wurtzite AlAs [P6₃mc]
functional: PET-MAD-S 1.6 (machine-learned potential)
Voigt–Reuss–Hill shear modulus: 39.75 GPa
E_Hill: 100.1 GPa
E − E(P63/mmc): -314.3 meV/atom
experiment: AlAs (F-43m): shear modulus = 44 GPa, Young's modulus = 116 GPa

YSc₂InN₄ [R3̄m]
functional: DFT (PBEsol)
Voigt–Reuss–Hill shear modulus: 120.0 GPa
E_Hill: 297.8 GPa
c11: 370.9 GPa
c12: 109.0 GPa
c13: 98.68 GPa

InGaAl₂Se₆ [R3]
functional: WC
Voigt–Reuss–Hill shear modulus: 31.10 GPa
E_Hill: 81.34 GPa
c11: 120.0 GPa
c12: 56.19 GPa
c13: 41.46 GPa
c33: 117.2 GPa

Al₂PAs [Pmn2₁]
functional: PBE+D3(BJ)
Voigt–Reuss–Hill shear modulus: 45.22 GPa
E_Hill: 114.1 GPa

Ge [Ia-3]
functional: Tersoff (force field)
Voigt–Reuss–Hill shear modulus: 37.67 GPa
E_Hill: 96.25 GPa
E − E(Cmcm): 25.79 meV/atom
Poisson's ratio (Voigt–Reuss–Hill average): 0.278
Vickers hardness HV from an empirical formula: 5.688 GPa
speed of sound (longitudinal, polycrystalline): 4.614 km/s
experiment: Ge (Fd-3m): shear modulus = 52 GPa (300 K), Young's modulus = 132 GPa, Poisson's ratio = 0.207 (isotropic average of measured elastic constants), microindentation hardness = 800 kgf/mm² (single crystal), longitudinal speed of sound = 5.18 km/s (293 K)

Ca3P4 [Fdd2]
functional: PET-OMAD-S+D3(BJ) (machine-learned potential)
Voigt–Reuss–Hill shear modulus: 33.17 GPa
E_Hill: 84.04 GPa
Poisson's ratio (Voigt–Reuss–Hill average): 0.267
speed of sound (longitudinal, polycrystalline): 6.073 km/s
isotropic aggregate VS: 3.425 km/s
Debye temperature from elastic constants: 414.6 K

LaOF [F-43m]
functional: DFT (PBE)
Voigt–Reuss–Hill shear modulus: 47.10 GPa
E_Hill: 124.8 GPa
E − E(R3̄m): 55.69 meV/atom
Poisson's ratio (Voigt–Reuss–Hill average): 0.325
speed of sound (longitudinal, polycrystalline): 5.488 km/s

Al₂InGaS₆ [R3]
functional: MACE-MPA-0 (machine-learned potential)
Voigt–Reuss–Hill shear modulus: 33.50 GPa
E_Hill: 88.98 GPa
c11: 142.6 GPa
c12: 72.73 GPa
c13: 50.57 GPa
c33: 144.2 GPa

Cs₂SnPCl [P6̄m2]
functional: PET-OMat-S (machine-learned potential)
Voigt–Reuss–Hill shear modulus: 4.23 GPa
E_Hill: 11.77 GPa
c11: 27.96 GPa
c12: 24.85 GPa
c13: 3.96 GPa
c33: 40.32 GPa

ZrGeO₄ [P4/nbm]
functional: MACE-MPA-0 (machine-learned potential)
Voigt–Reuss–Hill shear modulus: 70.91 GPa
E_Hill: 192.0 GPa
Poisson's ratio (Voigt–Reuss–Hill average): 0.354
speed of sound (longitudinal, polycrystalline): 7.309 km/s
isotropic aggregate VS: 3.475 km/s
Debye temperature from elastic constants: 527.5 K

MgCdZn₂O₄ [Pm]
functional: MACE-MPA-0 (machine-learned potential)
Voigt–Reuss–Hill shear modulus: 27.20 GPa
E_Hill: 74.73 GPa

ThGeSe [I4/mmm]
functional: PET-MAD-S 1.6 (machine-learned potential)
Voigt–Reuss–Hill shear modulus: 54.86 GPa
E_Hill: 136.9 GPa
c11: 155.4 GPa
c12: 59.88 GPa
c13: 58.74 GPa
c33: 149.0 GPa

Mo₃Ni [Pm3̄m]
functional: PET-OMat-S (machine-learned potential)
Voigt–Reuss–Hill shear modulus: 46.27 GPa
E_Hill: 129.7 GPa
c11: 228.4 GPa
c12: 214.0 GPa
c44: 122.0 GPa
Poisson's ratio (Voigt–Reuss–Hill average): 0.401

ZnScAlO4 [Imma]
functional: MACE-MPA-0+D3(BJ) (machine-learned potential)
Voigt–Reuss–Hill shear modulus: 80.98 GPa
E_Hill: 211.4 GPa
Poisson's ratio (Voigt–Reuss–Hill average): 0.305
speed of sound (longitudinal, polycrystalline): 8.093 km/s
isotropic aggregate VS: 4.282 km/s
Debye temperature from elastic constants: 644.4 K

WC-type HfS [P6̄m2]
functional: MACE-MPA-0 (machine-learned potential)
Voigt–Reuss–Hill shear modulus: 97.42 GPa
E_Hill: 243.9 GPa
c11: 281.1 GPa
c12: 87.67 GPa
c13: 111.9 GPa
c33: 290.4 GPa

NiRh2 [I4/mmm]
functional: MACE-MPA-0 (machine-learned potential)
Voigt–Reuss–Hill shear modulus: 111.6 GPa
E_Hill: 290.2 GPa
c11: 419.8 GPa
c12: 125.1 GPa
c13: 193.2 GPa
c33: 316.5 GPa

SnSi5Ge6 [Pmm2]
functional: PET-OMat-S (machine-learned potential)
Voigt–Reuss–Hill shear modulus: 46.98 GPa
E_Hill: 114.1 GPa
Poisson's ratio (Voigt–Reuss–Hill average): 0.214
Vickers hardness HV from an empirical formula: 7.094 GPa
speed of sound (longitudinal, polycrystalline): 5.566 km/s
isotropic aggregate VS: 3.358 km/s

K₂Te [Fm3̄m]
functional: r²SCAN+D4
Voigt–Reuss–Hill shear modulus: 7.04 GPa
E_Hill: 18.25 GPa
c11: 24.54 GPa
c12: 10.14 GPa
c44: 6.93 GPa

InGaAlN₃ [P3m1]
functional: DFT (PBE)
Voigt–Reuss–Hill shear modulus: 80.97 GPa
E_Hill: 206.9 GPa
c11: 282.2 GPa
c12: 94.12 GPa
c13: 76.50 GPa

SC16 GaAs
functional: GFN1-xTB (tight binding)
Voigt–Reuss–Hill shear modulus: 33.12 GPa
E_Hill: 82.40 GPa
c11: 99.05 GPa
c12: 30.98 GPa
c44: 32.52 GPa
Poisson's ratio (Voigt–Reuss–Hill average): 0.244
experiment: GaAs (F-43m): shear modulus = 47 GPa (polycrystal, 298 K), Young's modulus = 116 GPa, Poisson's ratio = 0.25

Sr₂TiNbO₆ [P4/mmm]
functional: SevenNet-0 (machine-learned potential)
Voigt–Reuss–Hill shear modulus: 79.06 GPa
E_Hill: 204.5 GPa
c11: 302.4 GPa
c12: 97.48 GPa
c13: 99.51 GPa
c33: 287.7 GPa

LiF
functional: PET-OMAD-S (machine-learned potential)
Voigt–Reuss–Hill shear modulus: 56.23 GPa
E_Hill: 138.4 GPa
c11: 143.2 GPa
c12: 56.66 GPa
c44: 67.00 GPa
Poisson's ratio (Voigt–Reuss–Hill average): 0.230
experiment: shear modulus = 45.8 GPa (single crystal, geometric mean [C44(C11-C12)/2]^1/2 from single-crystal stiffnesses), Young's modulus = 118.64 GPa (NaCl structure, polycrystal, 298 K, Voigt-Reuss-Hill average of single-crystal constants, from single-crystal elastic constants), C11 = 111 GPa (rock-salt, single crystal, 293 K), C12 = 42.4 GPa (single crystal), C44 = 63.5 GPa (NaCl structure, single crystal, 298 K, adiabatic, ultrasonic), Poisson's ratio = 0.225

Zn₆SSe₅ [Cm]
functional: Stillinger-Weber (force field)
Voigt–Reuss–Hill shear modulus: 29.74 GPa
E_Hill: 78.17 GPa
Poisson's ratio (Voigt–Reuss–Hill average): 0.314
speed of sound (longitudinal, polycrystalline): 4.647 km/s
isotropic aggregate VS: 2.419 km/s
Debye temperature from elastic constants: 286.3 K

K₂Na₃Br₅ [I4/mmm]
functional: DFT (PBEsol)
Voigt–Reuss–Hill shear modulus: 9.71 GPa
E_Hill: 24.67 GPa
c11: 29.35 GPa
c12: 16.81 GPa
c13: 6.80 GPa

Ti₄O₇Te [Pmm2]
functional: MACE-MPA-0 (machine-learned potential)
Voigt–Reuss–Hill shear modulus: 26.88 GPa
E_Hill: 70.65 GPa
Poisson's ratio (Voigt–Reuss–Hill average): 0.314
speed of sound (longitudinal, polycrystalline): 4.843 km/s
isotropic aggregate VS: 2.521 km/s
Debye temperature from elastic constants: 347.6 K

Ga₅AlAs₆ [Pm]
functional: GFN1-xTB (tight binding)
Voigt–Reuss–Hill shear modulus: 26.87 GPa
E_Hill: 68.53 GPa

K₂BiNbO₆ [Fm3̄m]
functional: SevenNet-l3i5 (machine-learned potential)
Voigt–Reuss–Hill shear modulus: 82.39 GPa
E_Hill: 202.9 GPa
c11: 283.4 GPa
c12: 47.00 GPa
c44: 64.48 GPa
Poisson's ratio (Voigt–Reuss–Hill average): 0.231

NaMgP [P4/nmm]
functional: DFT (PBEsol)
Voigt–Reuss–Hill shear modulus: 23.51 GPa
E_Hill: 58.90 GPa
c11: 88.26 GPa
c12: 6.56 GPa
c13: 23.26 GPa

cubic Li₃Bi [Fm3̄m]
functional: rVV10
Voigt–Reuss–Hill shear modulus: 20.66 GPa
E_Hill: 49.91 GPa
c11: 38.53 GPa
c12: 23.45 GPa
c44: 39.43 GPa

Ti₂Ru₄RhAl₃ [P4mm]
functional: PET-OMat-S (machine-learned potential)
Voigt–Reuss–Hill shear modulus: 99.56 GPa
E_Hill: 255.6 GPa
c11: 339.0 GPa
c12: 128.3 GPa
c13: 121.0 GPa
c33: 352.4 GPa

R8 Si [R-3]
functional: MACE-MPA-0 (machine-learned potential)
remark: doubtful: this method may have relaxed the cell to another structure than the given one
Voigt–Reuss–Hill shear modulus: 49.91 GPa
E_Hill: 119.8 GPa
total energy per atom referenced to the hexagonal diamond (lonsdaleite) phase: 142.5 meV/atom
Poisson's ratio (Voigt–Reuss–Hill average): 0.201
Vickers hardness HV from an empirical formula: 7.537 GPa
speed of sound (longitudinal, polycrystalline): 7.254 km/s
experiment: Si (Fd-3m): shear modulus = 68.1 GPa (treated as isotropic solid), Young's modulus = 163 GPa (single crystal, listed for {111} crack plane), Poisson's ratio = 0.28 (298 K), Vickers hardness = 11.7 GPa (175 g load), longitudinal speed of sound = 8.97 km/s

Zn₂In₂O₅ [P6₃/mmc]
functional: SevenNet-0 (machine-learned potential)
Voigt–Reuss–Hill shear modulus: 40.64 GPa
E_Hill: 110.9 GPa
c11: 210.8 GPa
c12: 144.9 GPa
c13: 84.17 GPa
c33: 195.6 GPa